* orthorhombic SbSBr in Pnma, No. 62: DFT-HSE06 calculated minimum vertical gap between the valence and conduction bands 2.57 eV; vs expt.: band gap 2.2 eV
* K2CN2 in C2/m: PBE0 net magnetization 0.00 Bohr magnetons per atom
* rhombohedral V$_3$AsCl$_3$ in R$\bar{3}$m, No. 166: DFT-r2SCAN average volume per atom 19.7 Å3/atom
* tetragonal MoF$_3$ in I4/mmm, No. 139: DFT-r2SCAN max. atomic moment 1.17 μB, J$_s$ 0.00 T, energy by which FM order is favored over the best competing order -164 meV per magnetic atom; vs expt.: MoF3 (rhombohedral VF3 type, R-3c): ordered moment 3 μB (for Mo, approximate, neutron diffraction)